Calculated properties

Experiment gives SnO (P4/nmm) a volume of 18.13 Å³/atom (296 K, diffraction).
Q: What does PBE+D3(BJ) give for tetragonal stannous oxide?
A: The volume is 17.3 Å³/atom.

Q: What does LDA give for Ta2Nb2BC in P-3m1?
A: The volume is 13.7 Å³/atom.

Task: estimate the GGA-PBEsol result for MgHgCd2Te4 in I-4.
Answer: volume 34.0 Å³/atom

Task: estimate the PET-OMat-S (machine-learned potential) result for TiMoFe2 in P4/mmm.
Answer: volume 12.9 Å³/atom

Task: estimate the GGA-PBEsol result for W2MoSi6 in C2/m.
Answer: volume 13.4 Å³/atom

Q: What does GGA-PBEsol give for Fe2P-type Pt2Ge?
A: The volume is 15.2 Å³/atom.

Task: estimate the LDA result for zirconium(IV) sulfide (ZrS2) in P-3m1.
Answer: volume 21.1 Å³/atom

Task: estimate the GGA-PBE result for CrTiZrN3 in Imm2.
Answer: volume 10.3 Å³/atom

Task: estimate the PET-OMat-S+D3(BJ) (machine-learned potential) result for HfSn3S8 in C2/m.
Answer: volume 22.4 Å³/atom

Task: estimate the SevenNet-l3i5 (machine-learned potential) result for NiMg in Pm-3m.
Answer: volume 14.0 Å³/atom

Experimentally, LiNbO3 (R3c) has a volume of 10.62 Å³/atom (300 K, diffraction).
Q: What does MACE-MPA-0+D3(BJ) (machine-learned potential) give for ferroelectric LN in R3c?
A: The volume is 10.8 Å³/atom.

Q: What does GGA-PBE give for WAlN2 in P3m1?
A: The volume is 11.3 Å³/atom.

As measured, K4ZnAs2 (R-3m) has a volume of 36.67 Å³/atom (293 K, diffraction).
Task: estimate the PET-OMAD-S+D3(BJ) (machine-learned potential) result for K4ZnAs2 in R-3m.
Answer: volume 33.1 Å³/atom

Task: estimate the PBE+D3(BJ) result for Sn2PtSe6 in R-3.
Answer: volume 23.7 Å³/atom

Task: estimate the MACE-MPA-0+D3(BJ) (machine-learned potential) result for Mo3S4Te2 in Cm.
Answer: volume 19.5 Å³/atom

Task: estimate the WC result for Ta2W2CN3 in Fmm2.
Answer: volume 10.5 Å³/atom

Task: estimate the EAM (force field) result for Al2NiAg in P2/m (remark: doubtful: it relaxed to a cell whose proportions differ from the given one's by over 8%).
Answer: volume 15.5 Å³/atom

Task: estimate the SevenNet-0+D3(BJ) (machine-learned potential) result for ordered Sn0.5Ge0.5O2 in Pmmm.
Answer: volume 11.1 Å³/atom

Q: What does PET-OMat-S (machine-learned potential) give for ordered CdSe0.5Te0.5 in P4/nmm?
A: The volume is 26.4 Å³/atom.

Task: estimate the MACE-MPA-0 (machine-learned potential) result for TaGeSi in I4mm.
Answer: volume 15.5 Å³/atom

Task: estimate the CHGNet 0.3.0 (machine-learned potential) result for BaFe2P2O8 in P-1 (remark: doubtful).
Answer: volume 13.0 Å³/atom

Task: estimate the GGA-PBEsol result for VMoN2 in P-3m1.
Answer: volume 9.1 Å³/atom

Task: estimate the PET-MAD-S 1.6+D3(BJ) (machine-learned potential) result for ordered Ba0.5Ca0.5F2 in R-3m.
Answer: volume 16.4 Å³/atom

Task: estimate the GGA-PBEsol result for V6Bi3Sb in R3m.
Answer: volume 18.1 Å³/atom

Task: estimate the r²SCAN result for ordered Mg0.8Zn0.2O in C2/m.
Answer: volume 9.3 Å³/atom

Task: estimate the GGA-PBEsol result for TaNbO5 in Cm (remark: doubtful: it relaxed to a cell whose proportions differ from the given one's by over 8%).
Answer: volume 16.7 Å³/atom

Task: estimate the GGA-PBEsol result for layered LiTiO2.
Answer: volume 8.8 Å³/atom

Experimentally, Pd (Fm-3m) has a volume of 14.75 Å³/atom (diffraction).
Q: What does GGA-PBEsol give for hexagonal close-packed palladium?
A: The volume is 14.7 Å³/atom.

Task: estimate the MACE-MPA-0+D3(BJ) (machine-learned potential) result for ordered Zn0.75Cd0.25Se in I-42m.
Answer: volume 23.8 Å³/atom

Measurements on Ca2Au2Pb (P4/mbm) find a volume of 24.72 Å³/atom (293 K, diffraction).
Task: estimate the GGA-PBEsol result for Ca2Au2Pb in P4/mbm.
Answer: volume 24.2 Å³/atom

Q: What does PET-OMat-S+D3(BJ) (machine-learned potential) give for Sn2GeSi3N8 in Pm?
A: The volume is 12.5 Å³/atom.

Q: What does PET-MAD-S 1.6 (machine-learned potential) give for HfZrW2O8 in C222?
A: The volume is 12.8 Å³/atom.